Computed values

Q: What does rMS-RPBEl give for tetragonal Cu₂NbZr₃ (P4/mmm, No. 123) (remark: doubtful: it includes the strain energy of another functional's geometry)?
A: The E_form is -0.05 eV atom⁻¹.

Task: estimate the r2SCAN result for an iron substitutional on cobalt (Fe(Co)) (next to 6 Co and 6 Cu) in rhombohedral Cu₃NiCo₄ (R-3m, No. 166) (site fraction 1/16).
Answer: D(E) averaged from about 0.4 eV below to about 0.4 eV above EF 0.807 states/eV per atom, spin polarization around the Fermi energy -67.16 %, total magnetic moment per cell 31.54 μB and maximum spin magnetic moment on a single atom 2.887 μB

Task: estimate the r2SCAN result for a gallium substitutional on aluminum (Ga(Al)) (3-fold site) in hexagonal Al₅Ba₃ (P6₃/mmc, No. 194) (site fraction 1/20).
Answer: D(E) averaged from about 0.4 eV below to about 0.4 eV above EF 0.424 states/eV per atom

Task: estimate the r2SCAN result for a carbon substitutional on oxygen (C(O)) (next to 1 Sn) in Ruddlesden-Popper barium orthostannate (I4/mmm, No. 139) (5% C doping).
Answer: total magnetic moment per cell 2 μB and maximum spin magnetic moment on a single atom 1.216 μB

Task: estimate the HSE03 result for monoclinic Cd₃Mg₂Te₅ (C2, No. 5).
Answer: computed band gap Eg 2.01 eV
Experiment gives Cd0.6Mg0.4Te (alloy, F-43m) a band gap of 2.35 eV (film, 5 K).

Task: estimate the TASK result for NiPt3S4 (Fmmm) (remark: doubtful: the gap is so narrow that the bands may be inverted).
Answer: harmonic average of the effective mass of holes over crystal directions 0.440 m₀

Q: What does mBEEF give for a neutral silicon vacancy (V(Si)) (site 6 of 8) in monoclinic Ni₄PtIr₃Si₈ (Pm, No. 6) (32-atom supercell, elemental reference states) (remark: doubtful: it includes the strain energy of another functional's geometry)?
A: The formation enthalpy is 2.38 eV.

Task: estimate the HSE06 result for Ga4SiGeSe2 (I-4).
Answer: conduction-band effective mass 0.08 m₀

Q: What does r2SCAN give for an aluminum substitutional on antimony (Al(Sb)) in hexagonal Ga₃Nb₃Ti₇Sb₃ (P-62m, No. 189) (site fraction 1/6)?
A: The substitution energy is 0.37 eV.

Q: What does PBEsol give for monoclinic Cd₂Cu₄Si₂Te₃Se₅ (Cm, No. 8)?
A: The computed band gap Eg is 0.00 eV.

Task: estimate the PBEsol result for orthorhombic IrSr₂O₃ (Immm, No. 71).
Answer: computed band gap Eg 0.00 eV

Q: What does HISS give for a neutral Ti vacancy in TaTi4C5 (I4/m) (30-atom cell)?
A: The D(E) averaged from about 0.4 eV below to about 0.4 eV above EF is 0.192 states/eV per atom.

Task: estimate the r2SCAN result for the (100) surface of B2NP (P-4m2) (10.1 Å film).
Answer: average nearest-neighbour interatomic distance 1.691 Å, film thickness (nucleus to nucleus) 9.357 Å and minimum atomic pair distance r_min 1.504 Å

Q: What does r2SCAN give for the (110) surface of TaRh4Al5 (P4/mmm) (8.3 Å film)?
A: The average nearest-neighbour interatomic distance is 2.537 Å, the film thickness (nucleus to nucleus) is 6.478 Å and the minimum atomic pair distance r_min is 2.474 Å.

Q: What does PBEsol+D3(BJ) give for the orthorhombic K₂RbI₃ (100) surface (Immm, No. 71) (10.0 Å thick layer) (remark: doubtful: it includes the strain energy of another functional's geometry)?
A: The surface energy per unit area is 0.33 J m⁻².

Task: estimate the PET-OMat-S+D3(BJ) (machine-learned potential) result for chlorine at a substitutional site (Cl(C)) in cubic carbon (C) (Fd-3m, No. 227) (site fraction 1/54).
Answer: substitution energy 9.38 eV

Q: What does r²SCAN+rVV10 give for orthorhombic AlTi₄CNO (Imm2, No. 44) (remark: doubtful: it includes the strain energy of another functional's geometry)?
A: The E_form is -1.68 eV atom⁻¹.

Task: estimate the PBEsol+DMFT result for a manganese substitutional on silicon (Mn(Si)) (site 1 of 2) in hexagonal palladium silicide (Pd₂Si) (P-62m, No. 189) (11.1% Mn doping).
Answer: largest long-lived d-shell local moment in the paramagnetic state 4.232 μB and largest instantaneous d-shell magnetic moment 4.295 μB

Task: estimate the r2SCAN result for the trigonal AlCo₂Ge₂ (0001) surface (P-3m1, No. 164) (14.1 Å thick layer).
Answer: average nearest-neighbour interatomic distance 2.370 Å, film thickness (nucleus to nucleus) 12.65 Å and minimum atomic pair distance r_min 2.334 Å

Task: estimate the r2SCAN result for a copper substitutional on silver (Cu(Ag)) in cubic AgAuTiMg (F-43m, No. 216) (site fraction 1/8).
Answer: lattice constant a 6.476 Å, mean dopant-site bond length (CN = 8) 2.741 Å and ΔV_atom/V_atom -0.978 %

Q: What does r²SCAN+rVV10 give for a bromine substitutional on tellurium (Br(Te)) in monoclinic Pt₂Se₃Te (P2/m, No. 10) (site fraction 1/4)?
A: The lattice constant a is 6.571 Å, the cell length b is 3.790 Å, the lattice constant c is 10.65 Å, the mean dopant-site bond length (CN = 3) is 2.699 Å and the ΔV_atom/V_atom is 0.388 %.

Q: What does HSE12 give for monoclinic Mg₃Se₂Te (Cm, No. 8)?
A: The computed band gap Eg is 2.75 eV.

Task: estimate the HSE06 result for a tantalum substitutional on zirconium (Ta(Zr)) (site 2 of 2) in triclinic Zr₃Y₄O₁₂ (P-1, No. 2) (site fraction 1/6).
Answer: computed largest spacing between adjacent energy levels near the Fermi level 4.331 eV, computed E_LUMO − E_HOMO 1.439 eV, total magnetic moment per cell 1 μB and maximum spin magnetic moment on a single atom 0.414 μB

Q: What does PBEsol give for Mo substituting for Fe (next to 3 Co and 9 Ni) in Fe4Co3Ni9 (R-3m) (8.33% Mo)?
A: The lattice constant a is 4.941 Å, the lattice constant c is 24.22 Å, the mean dopant-site bond length (CN = 12) is 2.494 Å and the ΔV_atom/V_atom is 0.805 %.

Q: What does HSE06 give for the hexagonal AlIrTa (10-10) surface (P-62m, No. 189) (19.3 Å thick layer)?
A: The computed band gap Eg is 0.00 eV.

Task: estimate the PBEsol result for the rhombohedral Zn₃Rh₄Mg (11-20) surface (R-3m, No. 166) (10.6 Å thick layer).
Answer: surface energy per unit area 1.92 J m⁻²

Q: What does PBEsol give for a neutral lanthanum vacancy (V(La)) (next to 6 S) in trigonal La₃SeS₂ (P-3m1, No. 164) (24-atom supercell, elemental reference states) (remark: doubtful)?
A: The formation enthalpy is 2.80 eV.

Task: estimate the HSEsol result for a neutral hydrogen vacancy (V(H)) in a sheet of LiH₂N (48-site supercell).
Answer: computed E_LUMO − E_HOMO 2.453 eV and total magnetic moment per cell 1 μB

Task: estimate the r2SCAN result for a neutral selenium vacancy (V(Se)) (6-fold site) in a sheet of In₃Se₄ (28-site supercell) (remark: doubtful).
Answer: E_vac − EF 5.10 eV

Q: What does r²SCAN+D3(BJ) give for the monoclinic ZnRh₂La₂ (001) surface (C2/c, No. 15) (3.8 Å thick layer)?
A: The surface energy per unit area is 1.37 J m⁻².

Task: estimate the r²SCAN+rVV10 result for a neutral Y vacancy (6-fold site) in Y7CoI12 (R-3) (40-atom cell).
Answer: total magnetic moment per cell 3 μB and maximum spin magnetic moment on a single atom 0.616 μB

Task: estimate the PET-MAD-S 1.6 (machine-learned potential) result for an aluminum substitutional on silicon (Al(Si)) (next to 1 Ge, 4 Mo, 4 Si and 1 W) in orthorhombic MoW₂Ge₃Si₃ (Fmm2, No. 42) (site fraction 1/12).
Answer: substitution energy 0.00 eV